LiSbO3 (R-3): calculated and measured properties

### Lattice constant c
| source | value | notes |
|---|---|---|
| r2SCAN | 14.44 Å | calculated |
| PBE | 14.78 Å | calculated |
| PBEsol | 14.45 Å | calculated |
| measured | 14.57 Å | powder |